DFT results

## tetragonal GdNaO2 in I41/amd, +3% biaxial strain in the (001) plane
PET-OMat-S (machine-learned potential) results
energy relative to the unstrained structure: 14.97 meV atom⁻¹
average in-plane stress (tensile positive): 5.386 GPa

## Hg2SeTe in R-3m, at 1.5 GPa
PBE results
cell volume per atom: 26.0 Å³ per atom

## HgZn3S2Se2 in Amm2
PBEsol results
calculated band gap: 0.69 eV

## monoclinic ordered TiCl1.5Br1.5 in Pm
PBE+D3(BJ) results
remark: doubtful
density of states within about 0.4 eV of the Fermi energy: 0.487 states/eV per atom

## monoclinic GeN2OSi in Cm, -1.5% biaxial strain in the (001) plane
LDA results
distance from Si to its farthest first-shell neighbor: 1.720 Å
strain component in the direction normal to (001): 0.314 %

## tetragonal HfO4V in P-4m2
MACE-MPA-0 (machine-learned potential) results
cell volume per atom: 10.5 Å³ per atom

## trigonal Cd3HgS2Te2 in P3m1
Stillinger-Weber (force field) results
c44: 22.30 GPa

## monoclinic Mo2Ta2W in C2/m, +0.5% biaxial strain in the (001) plane
EAM (force field) results
cell volume per atom: 16.6 Å³ per atom

## cubic ordered ZnS0.5Se0.5 in F-43m
HSE06 results
calculated band gap: 2.56 eV

## MgZnGe2O6 in R3
rigid-ion Morse (force field) results
cell volume per atom: 9.8 Å³ per atom

## orthorhombic Cu3Mn in Pmmm
PBEsol results
magnetic moment per atom: 0.00 Bohr magnetons per atom

## monoclinic ordered Si0.5Ge0.5 in Cm, -0.8% biaxial strain in the (010) plane
MACE-MPA-0 (machine-learned potential) results
frequency of the lowest Γ-point optical mode (negative values denote imaginary frequencies): 99.36 cm^-1

## trigonal Al2CaGe2 in P-3m1
PBEsol results
density of states within about 0.2 eV of the Fermi energy: 0.122 states/eV per atom

## cubic antiperovskite Ca3GeO
PBEsol results
compression modulus: 63 GPa

## rhombohedral Al2B2BaO7 in R32, -3% biaxial strain in the (0001) plane
PBEsol results
remark: without LO-TO splitting
maximum zone-center phonon frequency (no LO-TO splitting): 1299 cm^-1

## orthorhombic ordered Ge0.5Si0.5O2 in Cmmm, +2.4% biaxial strain in the (001) plane
GW (G₀W₀@LDA) results
calculated band gap: 5.11 eV

## TiNbCAs in R3m
PBEsol results
density of states within about 0.2 eV of the Fermi energy: 0.372 states/eV per atom
mean magnitude of the group velocity on the Fermi surface: 2.977 10⁵ m/s
intraband plasma frequency ω_p (isotropic average): 2.776 eV
in-plane Drude plasma frequency: 3.208 eV
c-axis Drude plasma frequency: 1.593 eV
ρ_0λ averaged over transport directions: 25.59 10⁻¹⁶ Ω m²

## rutile SnO2 in P42/mnm, -2% biaxial strain in the (001) plane
MACE-MPA-0 (machine-learned potential) results
energy relative to the unstrained structure: 8.533 meV atom⁻¹
average in-plane stress (tensile positive): -5.602 GPa

## EuZn2CSe in P3m1, -2% biaxial strain in the (0001) plane
PBE results
a-axis lattice constant: 3.786 Å
unit cell dimension c: 7.165 Å
volumetric mass density: 6.979 g cm⁻³
avg. NN distance r_NN: 2.322 Å
shortest bond length from Zn to its first coordination sphere: 2.070 Å
distance from Zn to its farthest first-shell neighbor: 2.223 Å

## La3ScMn2O8 in P4mm
PBE+U results
magnetic moment per atom: 0.68 Bohr magnetons per atom

## cubic Al4MgO8Pb in F-43m
PBEsol results
formation energy per atom: -2.65 eV per atom

## monoclinic N3Sc2Y in C2/m, +0.5% biaxial strain in the (001) plane
PBE results
energy relative to the unstrained structure: 0.824 meV atom⁻¹
average in-plane stress (tensile positive): 2.058 GPa

## orthorhombic In2PTe in Imma, at 8 GPa
LDA (VWN) results
density of states within about 0.2 eV of the Fermi energy: 0.176 states/eV per atom

## HfTa in P4/mmm
PBE results
frequency of the lowest Γ-point optical mode (negative values denote imaginary frequencies): 73.77 cm^-1

## orthorhombic NbO4W in Cmmm
PBE results
density of states within about 0.2 eV of the Fermi energy: 0.478 states/eV per atom

## trigonal ordered HgS0.5Se0.5 in P3m1
Stillinger-Weber (force field) results
c44: 19.17 GPa
ν (Hill average): 0.340
polycrystalline longitudinal sound velocity: 3.313 km s⁻¹
polycrystalline transverse sound velocity: 1.631 km s⁻¹
Θ_D (elastic): 182.7 K

## trigonal BrPSn in P3m1
r2SCAN+rVV10 results
a-axis lattice constant: 3.875 Å
unit cell dimension c: 6.199 Å
volumetric mass density: 4.729 g cm⁻³
avg. NN distance r_NN: 2.683 Å
shortest bond length from P to its first coordination sphere: 2.522 Å
distance from P to its farthest first-shell neighbor: 2.522 Å

## Zr7V in P-6m2
PET-OMat-S (machine-learned potential) results
formation energy per atom: 0.11 eV per atom

## MnP-type PtGe in Pnma
MACE-MPA-0 (machine-learned potential) results
cell volume per atom: 16.8 Å³ per atom
observed: volume = 16.14 Å³/atom (diffraction)

## orthorhombic CrO8V3 in Cmmm
optB86b-vdW results
magnetic moment per atom: 0.42 Bohr magnetons per atom

## hexagonal Ni2Pd in P63/mmc
PET-OMat-S (machine-learned potential) results
cell volume per atom: 12.7 Å³ per atom

## ThS in Fm-3m
MS2 results
cell volume per atom: 22.8 Å³ per atom
observed: volume = 22.93 Å³/atom (diffraction)